Simulation summary

With DFT (PBEsol), we obtain for BaSi2 (P6/mmm) (uniaxially strained by +0.5% along [11-20]) (remark: without LO-TO splitting) an ω_max(Γ) of 437 cm⁻¹. Experiment gives BaSi2 (orthorhombic, Pnma) a highest zone-centre phonon of 486 cm⁻¹ (film, Raman microscopy).